First-principles data

crystal & symmetry & case & functional & remark & result & experimental value \\
\hline
SrZnAgSn2 & I-4m2 & - & HSE06 hybrid DFT & - & theoretical band gap 0.00 eV & - \\
Al3BNP3 & Cm & at 2 GPa & DFT (PBEsol) & without LO-TO splitting & highest-frequency Γ mode without LO–TO splitting 736 1/cm & - \\
CuY3O6 & #2 & - & DFT (PBEsol) & - & cell volume per atom 12.7 Å^3/atom & - \\
Ca2ZnPtN & P4/mmm & - & DFT (PBEsol) & - & mass per unit volume 6.676 g/cc; nearest-neighbor distance averaged over all atoms 2.337 Å; unit-cell edge length a 4.821 Å; lattice constant c 3.796 Å; Zn-site bond length averaged over the 2 nearest neighbours 1.898 Å & - \\
Ir4Nb & #87 & - & HSE06 hybrid DFT & - & theoretical band gap 0.00 eV & - \\
Al2CaC2 & #164 & (0001) plane strained biaxially by -1.2% & DFT (PBEsol) & - & cell volume per atom 12.6 Å^3/atom & - \\
Sn3Ge3SeS3Te2 & #8 & - & DFT (PBEsol) & - & ΔH_f -0.29 eV per atom & - \\
Hf2Ge & #140 & +1% strain along the [110] axis, no transverse cell relaxation & r2SCAN meta-GGA & - & near-Fermi-level density of states (DOS, window half-width ≈ 0.2 eV) 0.319 states/eV per atom; strain energy per atom 1.520 meV atom⁻¹; uniaxial stress (+ tensile, − compressive) 2.530 GPa & - \\
ordered Mg0.5Zn0.5S0.75Te0.25 & #65 & at the lattice parameters of Mg2Cd2S3Te & DFT (PBEsol) & without LO-TO splitting & highest-frequency Γ mode without LO–TO splitting 257 1/cm & - \\
AlTaW4 & Cmmm & - & HSE06 hybrid DFT & - & ΔH_f 0.01 eV per atom & - \\
ordered Cs1.5Rb0.5LiP & #6 & uniaxial strain ε = +1.5% along [100] & DFT (PBEsol) & - & strain energy per atom 0.183 meV atom⁻¹; uniaxial stress (+ tensile, − compressive) 0.112 GPa & - \\
GaCuPtMg & #216 & - & PET-OMAD-S (machine-learned potential) & - & lowest optical-branch frequency at the BZ center (negative for an imaginary mode) 88.52 1/cm & - \\
RhMgNaH6 & #216 & - & mBEEF & - & effective mass of electrons 0.53 m_e & - \\
ScGa2N3 & Imm2 & on the lattice of ScIn2N3 & HSE06 hybrid DFT & - & theoretical band gap 2.39 eV & - \\
Si5Sn & #119 & - & GFN1-xTB (tight binding) & - & lowest optical-branch frequency at the BZ center (negative for an imaginary mode) 67.57 1/cm & - \\
ScNaTe2 & #194 & - & DFT (PBEsol) & - & cell volume per atom 28.5 Å^3/atom & - \\
ScMgB4 & #47 & m/n superlattice, m = 1, n = 1 & DFT (PBEsol) & - & polycrystalline longitudinal sound velocity 11.10 km/s; isotropic aggregate V_S 7.182 km/s; Debye temperature Θ_D from the average sound velocity 1103 K & - \\
SnGeTe & #129 & - & DFT-LDA & - & theoretical band gap 0.00 eV & - \\
4H-ZnS & P63mc & +2% uniaxial strain along [11-20] & r2SCAN meta-GGA & - & cell volume per atom 19.7 Å^3/atom & unstrained ZnS (4-layer polytype, P63mc): volume = 19.81 Å³/atom (diffraction) \\
CdKCsO2 & #12 & - & r2SCAN+rVV10 & - & effective mass of electrons 0.33 m_e & - \\
4H-SiC & - & (11-20) plane strained biaxially by -1.5% & PET-OMAD-S (machine-learned potential) & - & cell volume per atom 10.1 Å^3/atom & unstrained SiC (24-layer polytype, R3m): volume = 10.37 Å³/atom (diffraction) \\
ordered CdGe0.5Si0.5P2 & #82 & - & PET-OMAD-S (machine-learned potential) & - & ΔH_f -0.15 eV per atom & - \\
GaCu4Hf & #216 & - & revTPSS & - & theoretical band gap 0.00 eV & - \\
ordered LaGaTe0.5Se1.5 & #6 & - & DFT (PBEsol) & - & isotropic aggregate V_S 2.444 km/s; Debye temperature Θ_D from the average sound velocity 276.6 K & - \\
PtSO4 & #82 & - & PET-MAD-S 1.6 (machine-learned potential) & - & shear modulus (VRH average) 46.43 GPa; isotropic Young's modulus in the Voigt–Reuss–Hill (VRH) scheme 115.5 GPa; C11 262.5 GPa; C12 -23.24 GPa; C13 48.05 GPa; C33 74.57 GPa & - \\
TiSi3C4 & #38 & (001) plane strained biaxially by +2% & mBEEF & - & theoretical band gap 1.75 eV & - \\
Al5In2P3As4 & #160 & - & DFT (PBEsol) & - & effective mass of electrons 0.34 m_e & - \\
Ga2NbMg & #123 & at the lattice parameters of MgZrGa2 & SOGGA & - & lowest optical-branch frequency at the BZ center (negative for an imaginary mode) 132.6 1/cm & - \\
InBr3 & C2/m & - & DFT-LDA & - & cell volume per atom 29.1 Å^3/atom & volume = 30.33 Å³/atom (diffraction) \\
ordered MnFe2Al1.5In1.5 & #139 & - & r2SCAN meta-GGA & doubtful: it relaxed to a cell whose proportions differ from the given one's by over 8% & magnetic moment 1.39 μB per atom & - \\
ordered Cd0.4Zn0.6S & #160 & - & DFT (PBEsol) & - & cell volume per atom 21.3 Å^3/atom & - \\
Zn3YN3 & #194 & - & DFT (PBEsol) & - & harmonic mean of the directional hole effective masses 0.309 m_e; shear modulus (VRH average) 87.64 GPa; isotropic Young's modulus in the Voigt–Reuss–Hill (VRH) scheme 221.6 GPa; C11 297.5 GPa; C12 113.0 GPa & - \\